1. WCr2Si6 [C222]: PBEsol (remark: without LO-TO splitting) highest-frequency Γ mode without LO–TO splitting 476 1/cm
2. Pb4 Se5 Sn1 [R-3m]: LDA enthalpy of formation -0.49 eV per atom
3. Br1 Cs3 I2(100) surface [Cmmm], 15.7 Å thick film: PBE calculated direct gap Eg,dir 3.399 eV
4. La1 Y1 [P-6m2]: vdW-DF-C09 (remark: doubtful: it includes the strain energy of another functional's geometry) enthalpy of formation 0.05 eV per atom
5. Ge1 Ni1 Pt1 Si1 [Pmn2_1]: PET-OMat-S (machine-learned potential) V/N 14.6 A^3/atom
6. C2 Si1 Ta1(11-20) surface [R3m], 9.6 Å thick film: PBEsol electron work function 4.09 eV
7. Al3 Pb1 [Pm-3m]: PBEsol highest Gamma-point phonon wavenumber of the calculated cell 206.7 1/cm, Drude plasma energy ħω_p averaged over directions 11.24 eV, direction-averaged ρλ 5.928 10⁻¹⁶ Ω m²
8. cadmium(II) oxide (CdO), film with its surfaces parallel to the (10-10) planes, approx. thickness 12 Å, Mg instead of the outermost Cd: r2SCAN electron affinity 4.45 eV
9. wulfenite (lead(II) molybdate): PBE0 calculated widest DOS gap near the Fermi level EF 4.562 eV, calculated energy of the lowest unoccupied state relative to the highest occupied state 4.562 eV
10. cubic Ag2O [Pn-3m], (111) surface, 11.1 Å film: PBE calculated direct gap Eg,dir 0.355 eV; vs lab value: Ag2O (Pn-3m): band gap 1.46 eV (p-type)
11. Pb2 Ru1(100) surface [P4_2/mnm], 6.7 Å thick film: r2SCAN+SOC calculated VBM–CBM gap 0.00 eV
12. ordered Sn0.125Si0.375Ge0.5 [Amm2], neutral Si on the Sn site, (001) biaxial strain ε = -2%, 32-atom cell, relative to the pure elements: MACE-MPA-0 (machine-learned potential) E_form -0.34 eV
13. Ti4AlC2As [P-6m2], neutral Al-on-As antisite, 32-atom cell: optB88-vdW electronic density of states near the Fermi level (within about 0.4 eV) 0.463 states/eV per atom
14. Al4 Ni1 Zn1(100) surface [I422], 12.1 Å thick film: r2SCAN mean NN distance 2.435 angstrom, distance between the top and bottom atomic planes of the slab 10.57 angstrom, min. internuclear distance 2.357 angstrom
15. Ge1 Sb2 Se2 Te2 [R3m], atomically thin sheet, 1-layer slab: PBE (remark: doubtful) electron affinity 4.20 eV
16. Al2 Co1 [P-3m1]: MEAM (force field) (remark: doubtful: it relaxed to a cell whose proportions differ from the given one's by over 8%) V/N 13.9 A^3/atom
17. GaAl2As3 [P3m1], neutral Al vacancy (site 2 of 2), 24-atom cell, from the pure elements: PBEsol (remark: doubtful) E_form 3.64 eV
18. LiAuAsCl [Pmmn], (010) surface, 9.5 Å film: r2SCAN+SOC (remark: doubtful: it includes the strain energy of another functional's geometry) specific surface energy 0.48 J m⁻²
19. marcasite-type ruthenium diantimonide(010) surface, 10.0 Å thick film: r2SCAN mean NN distance 2.590 angstrom, distance between the top and bottom atomic planes of the slab 8.750 angstrom, min. internuclear distance 2.507 angstrom
20. Mo3 Ru5 [Pmm2], Pb at the Mo position (next to 4 Mo and 8 Ru), +3% biaxial strain in the (001) plane ({10-10} of the parent hexagonal lattice), 1 in 12 substituted: PBE lattice constant a 2.857 angstrom, b 9.055 angstrom, cell parameter along the c axis 4.676 angstrom, average nearest-neighbor distance at the 12-coordinate dopant site 2.878 angstrom, relative change in volume per atom 0.702 %
21. lanthanum copper oxysulfide (LaCuOS) [P4/nmm]: PBE V/N 17.1 A^3/atom; vs lab value: volume 17.00 Å³/atom (diffraction)
22. SnPtSe4 [Imma]: PBE lattice constant a 7.585 angstrom, b 7.801 angstrom, cell parameter along the c axis 10.76 angstrom, mass density 6.572 g/cm3, mean NN distance 2.571 angstrom, min. internuclear distance 2.538 angstrom
23. SnPt3S3Se3Te2 [Pm]: PBE (remark: doubtful: it includes the strain energy of another functional's geometry) enthalpy of formation -0.32 eV per atom
24. lutetium nickel borocarbide (LuNi2B2C) [I4/mmm]: rSCAN (remark: doubtful: the average over energy may be far from the value at the Fermi level itself, and can even change the other way) electronic density of states near the Fermi level (within about 0.4 eV) 0.387 states/eV per atom